DFT results

According to DFT-PBEsol, Sr2OTe (P4/nmm) has an electron effective mass m* of 0.34 m0.
At the DFT-PBEsol level, orthorhombic Nb2Ga3 (Cmcm) shows a mean atomic volume of 16.1 Å^3/atom.
Measurements on TiNi2Ga (Fm-3m) find a volume of 12.71 Å³/atom (diffraction). At the DFT-HSE06 level, TiNi2Ga (P4/mmm) shows a mean atomic volume of 12.8 Å^3/atom.
According to DFT-HSE06, cubic LiNbCoAl (F-43m) (-0.8% axial strain in the [110] direction) has a mean atomic volume of 12.7 Å^3/atom.
According to r2SCAN+rVV10, orthorhombic ordered W0.5Mo0.5Se2 (Cmm2) has a cell length a of 3.316 angstrom, a unit cell dimension b of 13.34 angstrom, a unit cell dimension c of 5.720 angstrom, a density ρ of 7.821 g/cm^3 and a mean nearest-neighbour distance of 2.530 angstrom.
According to PET-OMat-S (machine-learned potential), Fe5Pt6Pd (Cmmm) (remark: without LO-TO splitting) has a highest phonon wavenumber at q = 0 (without LO–TO splitting) of 240 cm⁻¹.
According to PBEsol+DMFT, tetragonal YNi5Al2 (I4/mmm) has a largest screened d-shell local moment in the paramagnetic phase of 0.061 Bohr magnetons, a largest instantaneous d-shell magnetic moment of 1.004 Bohr magnetons and a quasiparticle mass enhancement 1/Z of 1.284.
According to DFT (LDA), hexagonal Ti3Cu2In3 (P-62m) (remark: doubtful: it includes the strain energy of another functional's geometry) has a ΔEf of -0.20 eV atom⁻¹.
At the DFT-PBEsol level, hexagonal ScAuAl (P-62c) (+0.8% (10-10) biaxial strain) shows a mean atomic volume of 18.3 Å^3/atom.
According to PET-OMat-S (machine-learned potential), tetragonal Zr2PtSiGe (I4/m) has a bulk modulus B of 150 GPa.
According to optPBE-vdW, tetragonal BaMoS4 (I41/a) has a direction-averaged hole mass mh (harmonic mean) of 1.323 m0.
At the TASK level, Sc3CoIn2 (P4/mmm) (at 10 GPa) shows a magnetization M of 0.01 μ_B/atom.
According to DFT-r2SCAN, YRh2Al2 (I4/mmm) (on the lattice of YCo2Al2) has a mean nearest-neighbour distance of 2.507 angstrom and an average distance from the Rh site to its 5 nearest neighbors of 2.385 angstrom.
At the optPBE-vdW level, tetragonal Ru2CoAl (P4/mmm) shows an elastic constant C12 of 113.0 GPa, an elastic constant C13 of 173.7 GPa, an elastic constant C33 of 299.3 GPa, an elastic constant C44 of 127.2 GPa, a max. atomic spin moment ms of 1.354 Bohr magnetons and a Hill-averaged Poisson ratio of 0.306.
At the OFR2 level, tetragonal MnFe5Ga4 (P4/mmm) shows a density of states within about 0.2 eV of the Fermi energy of 1.068 states/eV per atom, a spin polarization near the Fermi level of -31.82 % and a max. atomic spin moment ms of 2.282 Bohr magnetons.
According to r2SCAN+D3(BJ)-ATM+SOC, AgAuCu3In (P-3m1) (P-3m1 order with 100% unlike pairs) has a computed bandgap energy of 0.00 eV.